phi-In₂Ag, +1.5% uniaxial strain along [110], other dimensions held by HSEsol -> calculated E_gap 0.00 eV; vs observed: unstrained In2Ag (C16, I4/mcm): band gap 0 eV (a metal, no gap)
Ge7Si2C in R3m by LDA -> calculated E_gap 0.00 eV
ZrTe₅ in Cmcm, -1.5% uniaxial strain along [001] by rev-vdW-DF2 -> E_strain 1.582 meV per atom, uniaxial normal stress (compression negative) -1.007 GPa
Cr₃As₂O₈ in P-1 by PBEsol (remark: not the ground state) -> electron effective mass 0.56 m0
C10H24N2NiO6 in C2 by r2SCAN+rVV10 (remark: doubtful: two programs disagree under rVV10) -> cell volume per atom 8.5 Å³ per atom; vs observed: volume 8.98 Å³/atom (293 K, diffraction)
RhCo₇ in Imm2 by r2SCAN -> cell volume per atom 11.2 Å³ per atom
Zn₁₃Rh in C2/m by vdW-DF-cx -> average DOS within approximately ±0.4 eV of the Fermi level 0.207 states/eV per atom
PbSrH₂O₂ClBr in P3m1, +1.6% uniaxial strain along [11-20], other dimensions held by HSE06 -> calculated smallest valence-to-conduction band gap at the same k-point 4.779 eV, hole eff. mass (directional harmonic avg.) 1.754 m0, E_strain 0.747 meV per atom, uniaxial normal stress (compression negative) 0.965 GPa
Ruddlesden-Popper Ba2ZrO4 in I4/mmm by r2SCAN -> cell volume per atom 16.9 Å³ per atom; vs observed: volume 17.16 Å³/atom (diffraction)
ZrMnO₃ in R3c by PET-OMat-S (machine-learned potential) -> minimum optical phonon frequency ω_min at the Γ point (imaginary modes negative) 133.4 cm-1
GaCe in Cmcm by TM -> net magnetic moment μ 0.51 μ_B/atom
AgCo₃Ru in R3m, at 8 GPa by LDA -> average DOS within approximately ±0.2 eV of the Fermi level 1.224 states/eV per atom, spin polarisation near the Fermi level -32.54 %, largest atomic spin magnetic moment 1.633 μ_B
beta-CrPO₄, no spin by PBEsol -> lattice constant a 5.381 Å, b-axis lattice constant 7.831 Å, lattice parameter c 5.465 Å, theoretical density 4.238 g/cm3, mean nearest-neighbour distance 1.603 Å; vs observed: CrPO4 (Cmcm): a = 5.165, b = 7.75, c = 6.131 Å (on the paper's own axes)
MgZnNa4Si2Se8 in Amm2, at 2 GPa by HSE06 -> lattice constant a 7.826 Å, b-axis lattice constant 7.823 Å, lattice parameter c 13.36 Å, theoretical density 3.531 g/cm3, mean nearest-neighbour distance 2.419 Å, distance from magnesium to the closest atom in its first coordination shell 2.557 Å
Ag₃Ir₂Sc₃ in P-62m by HSE06 -> minimum optical phonon frequency ω_min at the Γ point (imaginary modes negative) 68.06 cm-1
Rh2Cu2Zn in R-3m by HSE06 -> average DOS within approximately ±0.2 eV of the Fermi level 0.473 states/eV per atom
HfFe6Ge6 in P6/mmm by BLYP -> average DOS within approximately ±0.4 eV of the Fermi level 0.928 states/eV per atom, spin polarisation near the Fermi level -28.70 %, largest atomic spin magnetic moment 1.651 μ_B; vs observed: ordered moment 1.9 μB (for Fe, powder neutron diffraction at low temperature)
TiHfC in R3m by WC (remark: doubtful: it includes the strain energy of another functional's geometry) -> formation energy per atom -0.73 eV per atom
CuSbTe in Pmn21 by MACE-MPA-0 (machine-learned potential) -> formation energy per atom -0.01 eV per atom
VCuCd2 in P4/mmm by r2SCAN (remark: not the ground state; doubtful) -> bulk elastic modulus 88 GPa
SnCo₂Ti in P4/mmm, +1% biaxial strain in the (001) plane, other dimensions held by MACE-MPA-0 (machine-learned potential) (remark: without LO-TO splitting) -> top zone-centre optical mode 246 cm-1
InCo in C2/m by AM05 -> average DOS within approximately ±0.2 eV of the Fermi level 1.024 states/eV per atom, spin polarisation near the Fermi level -56.58 %, largest atomic spin magnetic moment 1.267 μ_B
SnPbSe₂ in Amm2 by r2SCAN+rVV10 -> calculated smallest valence-to-conduction band gap at the same k-point 0.827 eV
dolomite MgCaC₂O₆, +1.6% uniaxial strain along [11-20], other dimensions held by PBEsol (remark: doubtful: two programs disagree under PBEsol) -> hole eff. mass (directional harmonic avg.) 4.108 m0